Calculated properties

Q: What does PET-OMat-S (machine-learned potential) give for ScAgTiSe4 (Imma)?
A: The wavenumber of the lowest-lying optical phonon at the Brillouin zone centre (negative if imaginary) is -65.77 cm-1.

Q: What does OFR2 give for ScS4 (P4/mcc)?
A: The volume per atom is 19.6 Å³ per atom.

Task: estimate the PET-OMat-S (machine-learned potential) result for ZrW$_{2}$VSi$_{4}$ (C2/m, #12).
Answer: Voigt–Reuss–Hill shear modulus 43.93 GPa, isotropic Young's modulus in the Voigt–Reuss–Hill (VRH) scheme 121.2 GPa, Hill-averaged Poisson ratio 0.380, aggregate compressional wave velocity V$_{P}$ 5.204 km s⁻¹, v$_{t}$ (polycrystal) 2.293 km s⁻¹ and elastic-constant Debye temperature T$_{D}$ 309.4 K

Q: What does PET-MAD-S 1.6+D3(BJ) (machine-learned potential) give for CHN$_{5}$O$_{3}$ (Cc, #9) (-1.6% [001] uniaxial strain)?
A: The volume per atom is 11.0 Å³ per atom.
In experiments on unstrained CHN5O3 (Cc), the volume is 11.22 Å³/atom (173 K, diffraction).

Task: estimate the rev-vdW-DF2 result for PtGe$_{6}$Se$_{3}$Te$_{4}$ (R3m, #160).
Answer: theoretical band gap 0.00 eV

Q: What does r²SCAN+D3(BJ) give for HfSnPtSe6 (P3m1)?
A: The formation energy from the elements is -0.81 eV/atom.

Task: estimate the DFT (PBEsol) result for Ni$_{3}$PdPt$_{4}$Pb$_{4}$ (I4mm, #107) (-3% biaxial strain parallel to (100)).
Answer: theoretical band gap 0.00 eV

Task: estimate the hybrid DFT (HSE06) result for CaInZnSi2 (I-4m2) (remark: without LO-TO splitting).
Answer: highest-frequency Γ mode without LO–TO splitting 443 cm-1